Calculated properties

1. Ba2YGaTe5 (space group Cmc21), start: r²SCAN: GW (G0W0@r²SCAN) calculated band gap 1.48 eV; vs experiment: band gap = 1.08 eV (powder, diffuse reflectance)
2. CoPbGe (space group F-43m): r2SCAN shear modulus 17 GPa, Young's modulus 48 GPa